Tl2S (R3); DFT (LDA); lattice parameter along the a axis 11.924 Å; c lattice constant 17.476 Å; vs experimental value: a = 12.12, c = 18.175 Å (X-ray diffraction)
zircon-type YbVO4; revPBE; volume 13.7 Å³/atom; vs experimental value: volume 12.87 Å³/atom (diffraction)
rutile TiO2; MS2; E_form -3.17 eV/atom; vs experimental value: formation enthalpy -218 kcal/mol (rutile, 298 K)
MnGeO3 (Pbca); PBE0; E_form -1.86 eV/atom